First-principles data

DFT (PBEsol) gives ordered Sn0.5Ge0.25Si0.25 [No. 156] a DOS near E_F (about ±0.2 eV) of 0.266 states/eV per atom and an avg. Fermi velocity v_F of 4.561 10⁵ m/s.
DFT (r2SCAN) predicts that HfZn5 [No. 65] has a volumetric mass density of 9.108 g/cm³, a mean nearest-neighbour (NN) spacing of 2.662 Å, a length of lattice vector a of 3.990 Å, a lattice parameter b of 11.29 Å, a lattice parameter c of 4.092 Å and a mean distance between the zinc site and the 12 closest atoms of 2.788 Å.
optB88-vdW gives TiGe [No. 123] a calculated band gap E_g of 0.0 eV.
DFT (r2SCAN) gives Ti3Ta2NbC6 [No. 164] a length of lattice vector a of 3.116 Å, a lattice parameter c of 15.22 Å, a volumetric mass density of 8.698 g/cm³ and a mean nearest-neighbour (NN) spacing of 2.194 Å.
r2SCAN+rVV10 predicts that TiSnPt2Se8 [No. 10] has a volumetric mass density of 7.137 g/cm³, a mean nearest-neighbour (NN) spacing of 2.542 Å, a length of lattice vector a of 6.368 Å, a lattice parameter b of 3.715 Å, a lattice parameter c of 11.69 Å and an interaxial angle β in the conventional cell of 90.21 degrees.
EAM (force field) gives Zr2Al [No. 140] (+3% uniaxial strain along [100]) a lowest optical phonon frequency at Γ (imaginary shown as negative) of 56.82 cm^-1.
DFT (r2SCAN) gives SrZnGaGe2 [I-4m2] a basal-plane ρλ of 15.87 10⁻¹⁶ Ω m², an out-of-plane (c-axis) ρλ product of 39.83 10⁻¹⁶ Ω m² and a Hill-averaged Poisson ratio of 0.355.
DFT (PBEsol) predicts that InN [No. 216] (-0.8% biaxial strain in the (001) plane) has a strain energy of 0.921 meV per atom and an average in-plane stress (tensile positive) of -1.077 GPa.
HISS predicts that LaScZn2 [Fm-3m] has an avg. Fermi velocity v_F of 4.076 10⁵ m/s.
DD-RSH-CAM gives BiAlO2S [No. 99] a calculated min. direct gap of 4.370 eV.
optPBE-vdW predicts that FeSi-type PtAl has a DOS near E_F (about ±0.2 eV) of 0.229 states/eV per atom.
HSEsol predicts that Cd2MgZn3S6 [P1] has a calculated min. direct gap of 2.841 eV.
PET-MAD-S 1.6 (machine-learned potential) gives ordered Ga0.5Al0.5O [No. 166] (+1.2% uniaxial strain along [1-100]) (remark: without LO-TO splitting) a maximum zone-center phonon frequency (no LO-TO splitting) of 772 cm^-1.
hybrid DFT (HSE06) gives Mg3VO4 [No. 13] a heat of formation of -2.7 eV per atom.
DFT (LDA) predicts that 2H delafossite AgAlO2 has a calculated band gap E_g of 1.5 eV. As measured, AgAlO2 (Pna21) has a band gap of 2.95 eV (powder).
hybrid DFT (HSE06) predicts that Ba4Po3Te [No. 221] has a bulk modulus of 28 GPa.
DFT (r2SCAN) predicts that In5Al2As4P3 [No. 160] has a heat of formation of -0.4 eV per atom.
DFT (r2SCAN) predicts that Ta3VC2 [No. 6] (on the lattice of Ta3NbC2) has a mean nearest-neighbour (NN) spacing of 2.153 Å and a mean distance between the vanadium site and the 3 closest atoms of 2.110 Å.
DFT (r2SCAN) gives CaLa2InN [No. 123] (on the lattice of SrLa2InN) a DOS near E_F (about ±0.2 eV) of 0.365 states/eV per atom, a direction-averaged resistivity scaling figure of merit (ρ_0λ) of 47.43 10⁻¹⁶ Ω m², a basal-plane ρλ of 47.03 10⁻¹⁶ Ω m² and an out-of-plane (c-axis) ρλ product of 48.24 10⁻¹⁶ Ω m².
HSEsol predicts that RhIr2 [No. 139] has a DOS near E_F (about ±0.2 eV) of 0.718 states/eV per atom and an avg. Fermi velocity v_F of 7.828 10⁵ m/s.
HSEsol predicts that ordered ZrPtSn0.5Si0.5 [No. 160] (on the lattice of Zr2Pt2GeSi) has a calculated band gap E_g of 1.5 eV.
AM05 gives BaLaNaS3 [No. 63] (remark: doubtful: it includes the strain energy of another functional's geometry) a heat of formation of -1.7 eV per atom.
DFT (r2SCAN) predicts that ZnSiAs2 [No. 160] (at 4.5 GPa) has a length of lattice vector a of 3.884 Å, a lattice parameter c of 18.91 Å, a volumetric mass density of 4.907 g/cm³, a mean nearest-neighbour (NN) spacing of 2.319 Å, a minimum distance from Zn to its nearest neighbors of 2.328 Å and a d_max from Zn to its first coordination shell of 2.460 Å. In experiments on ZnSiAs2 (chalcopyrite, I-42d) at ambient pressure, the density is 4.7 g/cm³.
DFT (PBEsol) gives Au2Al [No. 12] (remark: without LO-TO splitting) a maximum zone-center phonon frequency (no LO-TO splitting) of 295 cm^-1.
hybrid DFT (HSE06) gives BaNi2Ti2O7 [I4/mmm] (remark: not the ground state) a magnetization M of 0.3 μ_B/atom.
optB88-vdW predicts that ordered CdSnS1.5Se0.5 [No. 160] (remark: without LO-TO splitting) has a maximum zone-center phonon frequency (no LO-TO splitting) of 229 cm^-1.
DFT (r2SCAN) gives Sr2Li2SiGe [P4mm] (remark: without LO-TO splitting) a maximum zone-center phonon frequency (no LO-TO splitting) of 361 cm^-1.
r2SCAN+D3(BJ) predicts that Hf2TiSeS5 [No. 8] has an average distance between S and its 3 nearest neighbours of 2.503 Å and an average distance between Se and its 3 nearest neighbours of 2.620 Å.
hybrid DFT (HSE06) gives Ni6In2C [No. 225] a calculated band gap E_g of 0.0 eV.
hybrid DFT (HSE06) gives Ag2Zn [No. 139] a DOS near E_F (about ±0.2 eV) of 0.243 states/eV per atom and an avg. Fermi velocity v_F of 13.34 10⁵ m/s.
HISS gives CoFCl [No. 11] a magnetization M of 1.0 μ_B/atom.
rSCAN predicts that Ga3Al3P5As [P3m1] has an effective mass of electrons of 0.32 m0.